Calculated properties

| compound | symmetry | system | theory | remark | result | experiment |
|---|---|---|---|---|---|---|
| Rb4Li2BiSb | Amm2, orthorhombic | - | DFT-LDA | - | formation energy -0.5 eV/atom | - |
| SrMgZnSi2 | I-4m2, tetragonal | - | WC | - | calculated band gap 0.0 eV | - |
| FeNiCu2 | P4mm, tetragonal | - | r²SCAN+rVV10 | - | net magnetic moment 0.9 μB/atom | - |
| Ba2LaZrO6 | C2/m | at 4 GPa | r2SCAN meta-GGA | - | density of states within about 0.2 eV of the Fermi level 0.929 states/eV per atom | - |
| Zr4BiAs3Se4 | Cm, monoclinic | - | OFR2 | doubtful: it includes the strain energy of another functional's geometry | energy of mixing from ZrAsSe and ZrBiSe in the Immm structure 7.398 meV/atom | - |
| Sr2V2O7 | C2/m | - | PET-MAD-S 1.6+D3(BJ) (machine-learned potential) | - | bulk modulus 65 GPa | - |
| ordered Rb0.8Na0.2H | R-3m, rhombohedral | - | DFT (PBEsol) | - | shear modulus (Hill average) 7.50 GPa; Young's modulus (Hill average) 18.99 GPa; elastic constant C11 20.44 GPa; elastic constant C12 11.49 GPa; elastic constant C13 7.75 GPa | - |
| MgHf4InC2 | P-6m2, hexagonal | - | HISS | - | density of states within about 0.2 eV of the Fermi level 0.300 states/eV per atom | - |
| Lu2CN2O2 | P63/mmc | on the lattice of Y2CN2O2 | r2SCAN meta-GGA | - | lowest optical phonon at the zone centre (negative if imaginary) 26.39 cm⁻¹; mean electronic relative permittivity 3.833; long-wavelength refractive index (mean over directions) 1.958; birefringence (extraordinary less ordinary index) 0.305 | - |
| Cu2InGaS4 | I-4, tetragonal | uniaxial strain ∥ [110]: +1.5% | TASK | - | calculated band gap 1.4 eV | - |
| Sc4AlC2Sb | P-6m2, hexagonal | - | DFT (PBEsol) | - | elastic constant C33 187.8 GPa; elastic constant C44 54.96 GPa; Poisson's ratio (Hill average) 0.245; longitudinal speed of sound in a polycrystal 6.520 km/s; transverse speed of sound in a polycrystal 3.791 km/s; elastic Debye temperature 483.5 K | - |
| AgTlTe | Pnma, orthorhombic | +1.6% (001) biaxial strain, out-of-plane dimension fixed | DFT (PBEsol) | - | energy relative to the unstrained cell 3.913 meV/atom; mean in-plane stress, positive in tension 1.399 GPa | - |
| BaCuAs2 | Cmcm, orthorhombic | - | DFT (PBEsol) | - | lowest optical phonon at the zone centre (negative if imaginary) 73.18 cm⁻¹ | - |
| TaTiNbAu | P4mm | - | SOGGA11 | - | formation energy -0.2 eV/atom | - |
| Ta2NbGe2 | P4/mbm, tetragonal | - | PET-OMAD-S (machine-learned potential) | - | lowest optical phonon at the zone centre (negative if imaginary) 68.49 cm⁻¹ | - |
| ordered ZnSe0.8Te0.2 | R3m, rhombohedral | - | DFT-LDA | - | hole mass (harmonic mean over directions) 0.237 m_e | - |
| VIr | Pm-3m | - | HSEsol | - | calculated band gap 0.0 eV | - |
| InGa3AlSb5 | R3m, rhombohedral | - | HISS | - | calculated band gap 0.9 eV | - |
| ordered Mg0.2Cd0.8Se | R3m, rhombohedral | biaxial ε∥ = -2.4%, (0001) plane | DFT (PBEsol) | - | energy relative to the unstrained cell 8.623 meV/atom; mean in-plane stress, positive in tension -2.092 GPa | - |
| ditantalum boride | R3m, rhombohedral | lattice fixed to that of Zr2B | SCAN | - | density of states within about 0.2 eV of the Fermi level 0.876 states/eV per atom | - |
| TiAuGa | F-43m | - | DFT-LDA | - | calculated band gap 0.7 eV | - |
| Mg2ZrN2 | P-3m1, trigonal | uniaxial strain ∥ [0001]: -2% | r2SCAN meta-GGA | - | density of states within about 0.2 eV of the Fermi level 0.224 states/eV per atom; energy relative to the unstrained cell 3.982 meV/atom; uniaxial stress, positive in tension -4.702 GPa | - |
| ordered Sn0.4Si0.6 | Imm2, orthorhombic | - | DFT (PBEsol) | - | density of states within about 0.2 eV of the Fermi level 0.079 states/eV per atom | - |
| ferroelectric LiTaO3 | R3c | - | PET-OMat-S+D3(BJ) (machine-learned potential) | - | volume 11 Å³/atom | volume 10.56 Å³/atom (diffraction) |